Q: What does GW (G0W0@LDA) give for tetragonal PbTiO3 (P4mm)?
A: The calculated smallest direct gap is 4.362 eV.

Task: estimate the vdW-DF-cx result for w-boron nitride (+1.6% biaxial strain in the (11-20) plane).
Answer: hole mass (harmonic mean over directions) 0.694 m_e, energy relative to the unstrained cell 9.699 meV/atom and mean in-plane stress, positive in tension 15.79 GPa

Q: What does optB86b-vdW give for Ca$_4$NSbBr$_2$ (I$\bar{4}$m2, #119) (at 3 GPa)?
A: The mean electron mass is 0.38 m_e.

Task: estimate the PW91 result for ordered MgS$_{0.25}$Se$_{0.75}$ (R3m, #160).
Answer: volume 26.4 Å³/atom

Q: What does SevenNet-0 (machine-learned potential) give for C (Fd-3m) (-1.5% uniaxial strain along [110], other dimensions held)?
A: The energy relative to the unstrained cell is 3.286 meV/atom and the uniaxial stress, positive in tension is -12.55 GPa.

Q: What does GW (G0W0@PBE) give for CuAu-ordered AlGaAs2 (P-4m2) (-1% uniaxial strain along [100])?
A: The calculated band gap is 1.78 eV.

Q: What does HSE06 hybrid DFT give for NaLaSn$_2$O$_6$ (Fm$\bar{3}$m, #225)?
A: The calculated smallest direct gap is 3.386 eV.

Task: estimate the SCAN result for ZrSnSe$_4$ (Cmmm, #65).
Answer: density of states within about 0.2 eV of the Fermi level 0.150 states/eV per atom

In the lab, CdO (Fm-3m) shows a volume of 12.94 Å³/atom (diffraction).
Q: What does CHGNet 0.3.0 (machine-learned potential) give for monteponite (cadmium oxide)?
A: The volume is 13.6 Å³/atom.

Task: estimate the DFT (PBE) result for MoFePtNi (P4mm, #99).
Answer: volume 13.6 Å³/atom

Q: What does PET-OMat-S+D3(BJ) (machine-learned potential) give for Y$_2$InVO$_7$ (Cm, #8) (remark: without LO-TO splitting)?
A: The top optical phonon is 911 cm-1.

Task: estimate the DFT (PBEsol) result for Al4PAs3 (Pmm2).
Answer: transverse speed of sound in a polycrystal 3.476 km/s and elastic Debye temperature 409.4 K

As measured, CrN (NaCl type, Fm-3m) has a density of 6.1 g/cm³ (X-ray density, X-ray powder diffraction).
Q: What does DFT (PBEsol) give for chromium nitride (P$\bar{6}$m2, #187)?
A: The density is 7.022 g/cm³, the mean distance to the nearest neighbour is 1.997 Å, the lattice constant a is 2.649 Å, the lattice constant c is 2.569 Å and the mean distance from the Cr site to its 6 nearest neighbours is 1.997 Å.

Q: What does DFT (PBEsol) give for CsNaF2 (P4/mmm)?
A: The mean electron mass is 0.52 m_e.

Experimentally, unstrained Ni3Fe (Cu3Au type, Pm-3m) has an ordered moment of 2.99 μB (for Fe, ordered state).
Task: estimate the DFT (PBE) result for Ni$_3$Fe (Pmmn, #59) (+2% biaxial strain in the (001) plane).
Answer: density of states within about 0.2 eV of the Fermi level 0.957 states/eV per atom, spin polarisation near the Fermi level -65.65 %, largest spin moment on one atom 2.841 μB, energy relative to the unstrained cell 8.813 meV/atom and mean in-plane stress, positive in tension 6.247 GPa

Task: estimate the r²SCAN+D3(BJ)-ATM result for barium zirconium sulfide (P6$_3$/mmc, #194) (remark: doubtful: it includes the strain energy of another functional's geometry).
Answer: energy of formation -2.14 eV/atom